First-principles data

1. B21W5 (P6_3/m, No. 176): r2SCAN isotropic modulus of rigidity 256 GPa, tensile modulus (isotropic) 596 GPa, aggregate Poisson's ratio 0.162
2. chlorargyrite (AgCl): vdW-DF-cx isotropic modulus of rigidity 7.36 GPa, tensile modulus (isotropic) 21.1 GPa, aggregate Poisson's ratio 0.434, C11 77.2 GPa, C12 41.6 GPa, C13 41.6 GPa; vs measured: shear modulus 8.03 GPa (isotropic average of measured elastic constants), Young's modulus 20 GPa, Poisson's ratio 0.41 (cerargyrite), C11 60.1 GPa (single crystal, 293 K, ultrasonic), C12 36 GPa (single crystal, 298 K)
3. perovskite KNiF3 (Pm-3m): PBE+U isotropic modulus of rigidity 38.3 GPa, tensile modulus (isotropic) 97.4 GPa, aggregate Poisson's ratio 0.271, C11 132 GPa, C12 40.3 GPa, C13 40.3 GPa; vs measured: shear modulus 45.6 GPa (VRH average of elastic constants of Rousseau et al.), Poisson's ratio 0.273 (cubic perovskite, 298 K, Hill average of measured single-crystal elastic constants, ultrasonic pulse)
4. orthorhombic BeN2Si (Pna2_1, No. 33): r2SCAN isotropic modulus of rigidity 188 GPa, tensile modulus (isotropic) 446 GPa, aggregate Poisson's ratio 0.185, C11 527 GPa, C12 125 GPa, C13 79.3 GPa
5. cubic BaF2 (Fm-3m, No. 225): HSE06 isotropic modulus of rigidity 25.7 GPa, tensile modulus (isotropic) 67.0 GPa, aggregate Poisson's ratio 0.306, C11 92.4 GPa, C12 40.1 GPa, C13 40.1 GPa; vs measured: shear modulus 25.1 GPa (frankdicksonite, 298 K), Young's modulus 66.03 GPa (surface modulus of uncoated optical substrate), Poisson's ratio 0.31 (cubic, polycrystal, 293 K), C11 91.1 GPa (single crystal, 300 K), C12 41.57 GPa (single crystal, 298 K)
6. CoP3 (Im-3): revPBE isotropic modulus of rigidity 114 GPa, tensile modulus (isotropic) 271 GPa, aggregate Poisson's ratio 0.185, C11 305 GPa, C12 62.5 GPa, C13 62.5 GPa
7. Be3Al2Si6O18 (P6/mcc): revPBE isotropic modulus of rigidity 71.3 GPa, tensile modulus (isotropic) 187 GPa, aggregate Poisson's ratio 0.309, C11 277 GPa, C12 115 GPa, C13 107 GPa; vs measured: shear modulus 78.8 GPa (beryl, single crystal, 298 K), Poisson's ratio 0.309 (beryl, single crystal, 298 K, sample of density 2.698 g/cm3, Hill average from single-crystal elastic constants, ultrasonic pulse), C11 290 GPa (beryl), C12 128.9 GPa (hexagonal, single crystal, 298 K), C13 118.5 GPa (hexagonal, single crystal, 298 K)
8. zinc-blende TeZn: optB88-vdW isotropic modulus of rigidity 21.7 GPa, tensile modulus (isotropic) 56.1 GPa, aggregate Poisson's ratio 0.291, C11 63.5 GPa, C12 35.5 GPa, C13 35.5 GPa; vs measured: shear modulus 23.5 GPa, Young's modulus 61.1 GPa, Poisson's ratio 0.31, C11 71.34 GPa (cubic, single crystal, 298 K), C12 40.7 GPa (cubic)